[anisotropic Eliashberg theory in r²SCAN] AlMo2Si3 [P3112], spin-orbit: if heavy: superconducting temperature by anisotropic Eliashberg theory in r2SCAN, with any correction for spin-orbit coupling = 0.0 K
[r²SCAN+rVV10] ordered Cd0.25Zn0.75CN2 [C222]: magnetic moment = 0.00 μB per atom
[r²SCAN, of the electrons alone, at long wavelengths] NdSe2 [P21/c]: birefringence = 1.168, refractive index = 3.566
[r²SCAN] Bi3YPbSi3O13 [P63]: magnetic moment = 0.00 μB per atom
[r²SCAN] Re8B [P-3m1], spin polarisation off: formation energy = 0.03 eV per atom
[r²SCAN+U] NiPdO3 [P21/c]: volume = 9.9 Å³ per atom
[strained cells' stresses (r²SCAN+rVV10)] BiKCs2 [P63/mmc], temperature: 600, bands: hse06, carriers: holes, doping: 19: longitudinal modulus, as AMSET was given it = 19 GPa
[r²SCAN] Ti4SiC3 [P63/mmc]: logarithmic mean energy of the phonons that couple = 30.3 meV, London penetration depth without defects in r2SCAN = 62 nm, coherence length without defects in r2SCAN = 210 nm, spread of the superconducting gap over the Fermi surface in r2SCAN = 83 %, product of λ and the phonons' mean square energy in r2SCAN = 810 meV²
[Boltzmann equation in PET-MAD, on a structure that the potential relaxed and DFT didn't] Hf4Zn4Cd2Ba7O21 [I-4m2], temperature: 300: share of the lattice thermal conductivity that is tunnelling between modes at 300 K by the Boltzmann equation in a learned potential = 23.97 %, share of the heat-carrying phonons' scattering that is by four-phonon collisions at 300 K by the Boltzmann equation in a learned potential = 11.0 %, free path beyond which half of the heat is carried at 300 K by the Boltzmann equation in a learned potential = 38.0 nm, lattice thermal conductivity along a at 300 K by the Boltzmann equation in a learned potential = 1.65 W/(m K), lattice thermal conductivity along b at 300 K by the Boltzmann equation in a learned potential = 1.65 W/(m K), lattice thermal conductivity along c at 300 K by the Boltzmann equation in a learned potential = 1.50 W/(m K)
[r²SCAN+rVV10] AgCl [P4/nmm]: electrons' distance to the next band at their edge = 1.90 eV, holes' least distance to the next band, among the states near their edge = 0.00 eV, hole mass in the lightest direction = 1.34 mₑ, hole mass in the heaviest direction = 4.01 mₑ, distance from the holes' edge to the other spin's = 0.00 eV, holes' distance to the next band at their edge = 0.33 eV
[r²SCAN] PdBr2 [R-3]: volume = 28.4 Å³ per atom; vs experimental value: PdBr2 (C2/c): volume = 27.39 Å³/atom (diffraction)
[r²SCAN with the gap of HSE06, with independent particles] HfCaGe2S6 [R3]: film's extinction coefficient k at 193 nm = 1.27, film's refractive index n at 193 nm = 2.70
[r²SCAN+rVV10] ternary skutterudite Ge3Ir2Se3 [R-3]: magnetic moment = 0.00 μB per atom
[HSE06] orthorhombic SiAs2 [Pbam]: calculated band gap = 1.74 eV
[r²SCAN] BeCaF4 [I41/a]: formation energy = -3.89 eV per atom
[r²SCAN+DMFT at 600 K] FeLa2N2 [I4/mmm], double counting: following, bands: r2scan, kelvin: 600: resistivity's change with a tenth of the assumed scattering rate = 41 %, paramagnet's power factor at 600 K by DMFT = 0.5 μW/(cm K²), paramagnet's electronic thermal conductivity at 600 K by DMFT = 10.0 W/(m K)
[Boltzmann equation in the hybrid HSE06] 2H-SiC, temperature: 300: mean lattice thermal conductivity at 300 K by the Boltzmann equation in HSE06 = 529.87 W/(m K), lattice thermal conductivity in its worst direction at 300 K by the Boltzmann equation in HSE06 = 481.47 W/(m K), ratio of the best direction's lattice thermal conductivity to the worst's at 300 K by the Boltzmann equation in HSE06 = 1.15, mean width of the phonons, as a share of their frequency, at 300 K by the Boltzmann equation in HSE06 = 0.13 %, share of the lattice thermal conductivity that is tunnelling between modes at 300 K by the Boltzmann equation in HSE06 = 0.01 %; vs experimental value: SiC (phase not stated): thermal conductivity = 5 W/(cm K)
[r²SCANh] CsHf6C2N4F21 [C2/m]: calculated least direct gap = 4.81 eV, calculated band gap with spin-orbit coupling = 4.77 eV, density = 5.17 g/cm³, energy above competing phases = 34 meV/atom
[HSE06] Be3PoTe2 [P3m1], temperature: 300: lattice thermal conductivity in its best direction at 300 K by the Boltzmann equation in HSE06 = 52.93 W/(m K), mean lattice thermal conductivity with one isotope of each element at 300 K by the Boltzmann equation in HSE06 = 64.65 W/(m K), share of the heat-carrying phonons' scattering that is by four-phonon collisions at 300 K by the Boltzmann equation in HSE06 = 8.8 %, free path beyond which half of the heat is carried at 300 K by the Boltzmann equation in HSE06 = 143.4 nm, lattice thermal conductivity along a at 300 K by the Boltzmann equation in HSE06 = 52.93 W/(m K), lattice thermal conductivity along b at 300 K by the Boltzmann equation in HSE06 = 52.93 W/(m K)
[r²SCAN+rVV10] Sr2Th2As3P [R-3m]: calculated least direct gap = 0.59 eV
[HSE06+D3] ordered Hf0.5Ti0.5S3 [Pm]: calculated least direct gap = 1.50 eV, density = 4.70 g/cm³, energy above competing phases = 15 meV/atom
[r²SCAN] LuKO2 [R-3m]: bulk modulus = 96 GPa
[r²SCAN, of the electrons alone, at long wavelengths] Li2O2 [P-62m]: birefringence = 0.312, refractive index = 1.657
[PBEsol] AlZn2Cu [P4mm]: formation energy = -0.04 eV per atom
[r²SCAN+rVV10] LiGaTe2 [Pna21]: formation energy = -0.71 eV per atom
[r²SCAN] MgRuN2 [Pna21], (100) surface: work function = 3.71 eV
[rev-vdW-DF2] LiMoOCl2F3 [C2/m]: density = 2.95 g/cm³, energy above competing phases = 36 meV/atom
[isotropic Eliashberg theory in r²SCAN] In4HgTe3 [P2/c]: superconducting temperature by isotropic Eliashberg theory in r2SCAN = 2.1 K
[r²SCAN] Re2WTa3C [Fd-3m]: calculated band gap = 0.00 eV
[r²SCAN] FeMnS2 [P-3m1]: bulk modulus = 88 GPa
[r²SCAN+rVV10, harmonic] CsAgSe [P4/nmm]: lowest phonon among the waves that double the cell (negative if imaginary) by r2SCAN = 18 cm⁻¹, highest phonon at Γ without the LO shift by r2SCAN = 137 cm⁻¹, lowest optical phonon at Γ (negative if imaginary) by r2SCAN = 30 cm⁻¹, mean phonon frequency by r2SCAN = 80 cm⁻¹, zero-point energy by r2SCAN = 14.8 meV per atom, ratio of the lowest phonon gap's upper edge to its lower (1 if there is no gap) by r2SCAN = 1.13
[r²SCAN+rVV10] As2SeS2 [P21/c]: density = 4.00 g/cm³, energy above competing phases = -8 meV/atom, cohesive energy = 3.17 eV/atom